Computed values

| Crystal | Space group | System | Method | Result | experiment |
|---|---|---|---|---|---|
| orthorhombic ordered Ta0.5Nb0.5Co2 | No. 36 | - | GGA-PBEsol | density of states within about 0.4 eV of the Fermi level 1.449 states/eV per atom; spin polarisation near the Fermi level -3.18 %; largest spin moment on one atom 0.195 μB; energy of mixing from TaCo2 and NbCo2 in the P63/mmc structure 0.384 meV/atom | - |
| Ga3Al3SbP2As3 | Cm | - | HSE | calculated band gap 1.8 eV | - |
| orthorhombic RbI3 (0 1 0) surface | No. 62 | 13.1-Å-thick slab | GGA-PBEsol | surface energy 0.1 J/m2 | - |
| layered antiperovskite Li7O2Br3 | I4/mmm | - | HSE | lattice constant a 3.921 Å; lattice constant c 21.69 Å | a = 4.035, c = 21.61 Å (diffraction) |